{"formula": "LuHOSe", "sg": "P2₁/m, No. 11", "xc": "PBEsol", "remark": "without LO-TO splitting", "ω_max(Γ) [cm-1]": 3432}
{"formula": "CdHgSn₂Se₂", "sg": "Pm, No. 6", "xc": "HSEsol", "density of states within about 0.4 eV of the Fermi energy [states/eV per atom]": 0.224, "alloy formation enthalpy from the P3m1 parent compounds HgSnSe and CdSnSe [meV atom⁻¹]": -2.189}
{"formula": "Sr2PbSnO", "sg": "P4/mmm", "xc": "HSE06", "G_VRH [GPa]": 28.11, "E_VRH [GPa]": 71.02, "Poisson's ratio (Voigt–Reuss–Hill average)": 0.263, "longitudinal sound speed in the polycrystalline material [km s⁻¹]": 3.661, "aggregate shear-wave velocity V_S [km s⁻¹]": 2.076, "Debye temperature from elastic constants [K]": 231.0}
{"formula": "CaFeO4", "sg": "I41/a", "xc": "PBEsol", "harmonic mean of the directional hole effective masses [m₀]": 2.966, "G_VRH [GPa]": 33.66, "E_VRH [GPa]": 89.38, "largest atomic spin magnetic moment [μB]": 1.183, "Poisson's ratio (Voigt–Reuss–Hill average)": 0.328}
{"formula": "CaGa₂P₂O₇", "sg": "R32, No. 155", "xc": "r²SCAN+D3(BJ)", "computed band gap [eV]": 4.08}
{"formula": "Cs2CaThSe4", "sg": "P2/m", "xc": "PBEsol", "volume [A^3/atom]": 33.3}
{"formula": "Ga3AlN3As", "sg": "P3m1", "xc": "r²SCAN+SOC", "density of states within about 0.2 eV of the Fermi energy [states/eV per atom]": 0.095}
{"formula": "Al₂Se₂ClBr", "sg": "Cm, No. 8", "case": "same cell size and shape as Al₂Te₂ClBr", "xc": "TASK", "computed band gap [eV]": 4.38}
{"formula": "LiZrCu₄", "sg": "F4̄3m, No. 216", "case": "sheared by +4.5% between the [110] and [001] axes", "xc": "PET-MAD-S 1.6 (machine-learned potential)", "strain energy [meV atom⁻¹]": 5.521, "shear stress σ_s [GPa]": 2.906}
{"formula": "Ti2N", "sg": "R-3m", "case": "at 8 GPa", "xc": "r²SCAN+SOC", "volume [A^3/atom]": 11.9, "experiment": "Ti2N (I41/amd) at ambient pressure: volume 12.58 Å³/atom (diffraction)"}
{"formula": "Hf₂TiN", "sg": "Immm, No. 71", "xc": "HSE06", "remark": "doubtful: it includes the strain energy of another functional's geometry", "formation energy [eV/atom]": -0.99}
{"formula": "CsBaSrO₆I", "sg": "R3, No. 146", "xc": "r²SCAN", "remark": "doubtful; without LO-TO splitting", "ω_max(Γ) [cm-1]": 696}
{"formula": "MgMoTeO6", "sg": "P312", "xc": "HSE06", "volume [A^3/atom]": 11.9, "experiment": "MgMoTeO6 (P21212): volume 13.12 Å³/atom (296 K, diffraction)"}
{"formula": "BaMgAl3", "sg": "I-4m2", "xc": "HISS", "volume [A^3/atom]": 25.0}
{"formula": "In₄GaAl₃Sb₈", "sg": "I4̄m2, No. 119", "xc": "HSE06", "computed direct gap E_g,dir [eV]": 0.802, "harmonic mean of the directional hole effective masses [m₀]": 0.116}
{"formula": "LiZnAsO4", "sg": "I-4", "xc": "PET-OMAD-S+D3(BJ) (machine-learned potential)", "volume [A^3/atom]": 12.6}
{"formula": "InAlSe₂", "sg": "C2/c, No. 15", "xc": "r²SCAN", "remark": "without LO-TO splitting", "ω_max(Γ) [cm-1]": 424}
{"formula": "Ga₃AlP₄", "sg": "R3m, No. 160", "case": "uniaxial ε_[0001] = -2.4%, ε_⊥ = 0", "xc": "LDA", "computed band gap [eV]": 1.25}
{"formula": "A-lanthanum(III) oxide", "case": "uniaxially strained by +1.5% along [11̄00]", "xc": "mBEEF", "computed band gap [eV]": 4.28, "experiment": "unstrained La2O3 (P-3m1): band gap 6.0 eV (indirect, approximate)"}
{"formula": "KTlPb₂Br₆", "sg": "R3, No. 146", "xc": "LDA", "volume [A^3/atom]": 35.2}
{"formula": "Sr₄Te₂BrCl₃", "sg": "Cm, No. 8", "xc": "r²SCAN+rVV10", "remark": "doubtful", "electron effective mass m* [m₀]": 0.51}
{"formula": "RbAg2RhF6", "sg": "R-3", "case": "+1.6% biaxial strain in the (11-20) plane, other dimensions held", "xc": "r²SCAN+D3(BJ)-ATM+SOC", "strain energy [meV atom⁻¹]": 2.250, "mean in-plane stress (negative in compression) [GPa]": 1.341}
{"formula": "Cd₆S₅Se", "sg": "P3m1, No. 156", "xc": "B3PW91", "computed band gap [eV]": 2.06}
{"formula": "Fe₂RuAl₃", "sg": "P4/mmm, No. 123", "xc": "HSE06", "remark": "doubtful: it relaxed to a cell whose proportions differ from the given one's by over 8%", "computed band gap [eV]": 0.00}
{"formula": "GaAl2BSb4", "sg": "Pmm2", "xc": "PBEsol", "Debye temperature from elastic constants [K]": 290.8}
{"formula": "KAgCdS₂", "sg": "P2/c, No. 13", "xc": "r²SCAN", "volume [A^3/atom]": 26.5}
{"formula": "TiMo₂GaC₂", "sg": "P6₃/mmc, No. 194", "case": "same cell size and shape as TiMo₂AlC₂", "xc": "r²SCAN", "basal-plane ρ_e-ph at 300 K [micro-ohm cm]": 42.58, "phonon contribution to the c-axis resistivity at 300 K [micro-ohm cm]": 129.7, "λ_e-ph": 0.587, "mean free path of electrons at 300 K [nm]": 3.278}
{"formula": "YFI₂", "sg": "P6₃/mmc, No. 194", "case": "(112̄0)-plane biaxial strain: +3%, cell clamped out of plane", "xc": "r²SCAN+D3(BJ)", "frequency of the lowest Γ-point optical mode (negative values denote imaginary frequencies) [cm-1]": 10.09}
{"formula": "W₂IrRu", "sg": "Cmmm, No. 65", "xc": "PET-MAD-S 1.6 (machine-learned potential)", "formation energy [eV/atom]": -0.13}
{"formula": "Ti3RhAl3Sn2", "sg": "P-62m", "case": "on the lattice of Sc3RhAl3Sn2", "xc": "HSE06", "computed band gap [eV]": 0.00}
{"formula": "LaZr₃Al₈", "sg": "P3m1, No. 156", "xc": "PET-OMat-S (machine-learned potential)", "G_VRH [GPa]": 66.97, "E_VRH [GPa]": 161.6, "C11 [GPa]": 194.1, "C12 [GPa]": 47.16, "C13 [GPa]": 52.49, "C33 [GPa]": 140.5}
{"formula": "Pb2WO5", "sg": "C2/c", "xc": "PBEsol", "G_VRH [GPa]": 34.80, "E_VRH [GPa]": 92.84, "ω_max(Γ) of the simulation cell [cm-1]": 863.0, "Poisson's ratio (Voigt–Reuss–Hill average)": 0.334, "longitudinal sound speed in the polycrystalline material [km s⁻¹]": 3.824, "aggregate shear-wave velocity V_S [km s⁻¹]": 1.909}